HfZrN2 (Pmmn), (100) surface, 9.4 Å film by PBE => density of states within about 0.2 eV of the Fermi energy 0.512 states/eV per atom
YIrCoSi$_{2}$ (I-4m2, tetragonal) by PET-OMat-S (machine-learned potential) => Voigt–Reuss–Hill shear modulus 94.95 GPa, E$_{VRH}$ 237.3 GPa, c$_{11}$ 272.6 GPa, c$_{12}$ 108.3 GPa, c$_{13}$ 99.00 GPa, c$_{33}$ 265.8 GPa
Pb₂HfNbO₆ (P4/mmm) by PBEsol (remark: doubtful) => density of states within about 0.4 eV of the Fermi energy 0.297 states/eV per atom
hexagonal antiperovskite Ba3NSb (P63/mmc) by RPBE => computed band gap 0.83 eV
ordered Si$_{0.75}$Ge$_{0.25}$C (P-43m, cubic) by r2SCAN+D3(BJ) => computed band gap 1.96 eV
Cd$_{2}$HgZnTe$_{4}$ (P3m1, trigonal), neutral Cd on the Zn site, 32 atoms per supercell, pure elements as reference by LDA (remark: doubtful: it includes the strain energy of another functional's geometry) => energy of formation -0.20 eV
ordered InP$_{0.75}$As$_{0.25}$ (I-42m, tetragonal) by r2SCAN => lattice parameter a 5.955 Å, c-axis length 11.91 Å
NiSnAs$_{2}$ (R3m, rhombohedral) by PBE => density of states within about 0.2 eV of the Fermi energy 0.629 states/eV per atom, average Fermi velocity 5.135 10⁵ m/s
FeNbO4 (Cmmm) by PBEsol (remark: not the ground state) => softest optical mode frequency at q = 0 (negative if unstable) 69.25 cm^-1
M'-yttrium tantalate by PBE => V/N 12.6 Å3/atom [measured: volume 12.25 Å³/atom (diffraction)]
SnSiS$_{2}$Se$_{2}$ (C2, monoclinic) by PBE (remark: doubtful: it includes the strain energy of another functional's geometry) => E$_{f}$ -0.43 eV per atom
yttrium diboride, (11-20)-oriented slab, slab thickness of about 10 Å by PBEsol => lattice parameter a 3.821 Å, b-axis lattice constant 5.671 Å, mean NN distance 2.047 Å, out-of-plane distance between the outermost atoms 8.486 Å